[optB88-vdW] PbNa6O5 [I4mm, No. 107], (100)-oriented surface, d_slab = 11.7 Å: ionization energy = 3.85 eV
[rVV10] ThTe2I2 [C2/m, No. 12], atomically thin sheet, 2 monolayers: ionization energy = 5.53 eV
[DFT-PBEsol] wurtzite InAs, (11-20)-oriented surface, d_slab = 6.4 Å: ionization energy = 5.25 eV; vs observed: InAs (F-43m): ionisation energy 5.3 eV (photoemission threshold)
[DFT-PBEsol] GaInAs2 [C2, No. 5], (100)-oriented surface, d_slab = 21.1 Å: ionization energy = 4.85 eV
[optB88-vdW] α-SnO [P4/nmm, No. 129], atomically thin sheet, 1 layer thick: ionization energy = 5.37 eV; vs observed: SnO (P4/nmm): ionisation energy 4.65 eV (film, p-type, measured in air, photoelectron spectroscopy in air)
[PBE+D3(BJ)] BiSbS2I2 [Pmc2_1, No. 26], atomically thin sheet, 2 monolayers: ionization energy = 6.20 eV
[HSE06@PBE] GaTlSSe, neutral thallium antisite on the gallium site (TlGa) in a sheet, 36-atom simulation cell: ionization energy = 6.03 eV
[PBEsol+D3(BJ)] MgLiN [P4_2/mmc, No. 131], (101)-oriented surface, d_slab = 11.5 Å: ionization energy = 3.22 eV
[PBE0@PBE] InN, (11-20) thin film, approx. thickness 7 Å, Ga instead of the outermost In: ionization energy = 6.88 eV
[HSE06@PBE] AlGaS3 [C2/m, No. 12], (001)-oriented surface, d_slab = 6.8 Å: ionization energy = 7.34 eV
[DFT (r2SCAN)] InGa2Al2As5 [Cm], (010) surface, 6.2 Å film: ionization energy = 5.39 eV
[HSE06@PBE] ZnI2 [P4_2/nmc, No. 137], atomically thin sheet, 1 layer thick: ionization energy = 6.63 eV
[DFT-PBEsol] LuYO3 [P3m1, No. 156], (11-20)-oriented surface, d_slab = 7.2 Å: ionization energy = 4.49 eV
[HSE06@PBE] Si2GeN4 [P2_1/m, No. 11], (010)-oriented surface, d_slab = 5.9 Å: ionization energy = 7.00 eV
[rev-vdW-DF2] GaInS2 [Pmn2_1, No. 31], (100)-oriented surface, d_slab = 7.5 Å: ionization energy = 5.88 eV
[DFT-PBEsol] ZnTe, (110)-oriented surface, d_slab = 8.7 Å: ionization energy = 5.28 eV; vs observed: ionisation energy 5.75 eV ((110) face)
[DFT (r2SCAN)] MgO, (110) thin film, approx. thickness 8 Å, Cd instead of the outermost Mg: ionization energy = 5.38 eV
[PBE+D4] InP, (110) thin film, ca. 10 Å thick: ionization energy = 5.13 eV
[LAK] AlAs, (110) thin film, approx. thickness 8 Å, Sb instead of the outermost As: ionization energy = 4.79 eV
[PBE+D3(BJ)] SnSSe [C2/m], sheet, 2 layers: ionization energy = 6.15 eV
[optB86b-vdW] YCl3 [C2/m], sheet, 2 layers: ionization energy = 8.37 eV
[DFT-PBEsol] SnMg2O4 [Pbam, No. 55], (010)-oriented surface, d_slab = 14.7 Å: ionization energy = 6.73 eV
[DFT-PBEsol] AlGaBiInSb4 [I-4, No. 82], (100)-oriented surface, d_slab = 15.9 Å (remark: doubtful: the cell's symmetry or starting geometry may have kept it from a lower structure): ionization energy = 4.52 eV
[HSE06@PBE] MgCd2S3 [Imm2], (010) surface, 18.4 Å film: ionization energy = 6.95 eV
[DFT-PBEsol] Ca2SrF6 [P-3m1, No. 164], (10-10)-oriented surface, d_slab = 13.6 Å: ionization energy = 7.11 eV
[optB88-vdW] antifluorite SnMg2, (111)-oriented surface, d_slab = 3.9 Å: ionization energy = 3.21 eV
[DFT-PBE] SnGeSSe [Pmc2_1, No. 26], atomically thin sheet, 2 monolayers (remark: doubtful): ionization energy = 4.83 eV
[hybrid DFT (HSE06)] Sn2GeSe6 [C2/m], sheet, 1 layer: ionization energy = 6.34 eV
[hybrid DFT (HSE06)] GeSi2 [P3m1, No. 156], (11-20)-oriented surface, hydrogen-terminated film, 5.8 Å thick: ionization energy = 5.18 eV
[PBE0@PBE] keatite (SiO2), (001)-oriented surface, d_slab = 4.6 Å: ionization energy = 8.29 eV; vs observed: SiO2 (amorphous): ionisation energy 9.4 eV
[hybrid DFT (HSE06)] WSe2, neutral tungsten vacancy (VW) in a sheet, 36-atom simulation cell (remark: doubtful: the step to a band edge, which was taken from another method's bands, may not hold here): ionization energy = 5.30 eV
[HSE03] KC [Immm], (100) surface, 7.0 Å film: ionization energy = 4.56 eV